Calculated properties

When AuCs (P2<sub>1</sub>3) is calculated with r2SCAN, the theoretical bandgap is 2.51 eV. As measured, AuCs (Pm-3m) has an optical gap of 2.6 eV (optical absorption).
We ran r2SCAN on IrMnSr<sub>2</sub>O<sub>6</sub> (Cmc2<sub>1</sub>) and found that its theoretical bandgap is 0.07 eV.